First-principles data

We ran DFT (r2SCAN) on Cu<sub>3</sub>Mn (space group P4/mmm, tetragonal) and found that its ΔH<sub>f</sub> is -0.01 eV atom⁻¹.
When RbPO<sub>3</sub> (space group P2<sub>1</sub>/c, monoclinic) is calculated with r²SCAN+rVV10, the ΔH<sub>f</sub> is -2.49 eV atom⁻¹. Experimentally, it has a formation enthalpy of -1237 kJ/mol (298.15 K, National Bureau of Standards evaluation of decomposition pressures).
We ran r²SCAN+D4 on Pt<sub>5</sub>Te<sub>6</sub> (space group R-3m, rhombohedral) and found that its ΔH<sub>f</sub> is -0.40 eV atom⁻¹.
We ran DFT (r2SCAN) on LiGeB<sub>3</sub> (space group Pa-3, cubic) and found that its ΔH<sub>f</sub> is -0.12 eV atom⁻¹.
When CuLiS (space group R-3m, rhombohedral) is calculated with r²SCAN+D4, the ΔH<sub>f</sub> is -0.72 eV atom⁻¹.
We ran DFT (r2SCAN) on W<sub>4</sub>B<sub>3</sub> (space group C2/m, monoclinic) and found that its ΔH<sub>f</sub> is -0.23 eV atom⁻¹.
When Hf<sub>5</sub>Ga<sub>4</sub>O<sub>16</sub> (space group C2/m, monoclinic) is calculated with DFT (r2SCAN), the ΔH<sub>f</sub> is -3.06 eV atom⁻¹.
We ran DFT (r2SCAN) on Sn<sub>17</sub>Ge<sub>2</sub> (space group P1, triclinic) (no spin) and found that its ΔH<sub>f</sub> is 0.14 eV atom⁻¹.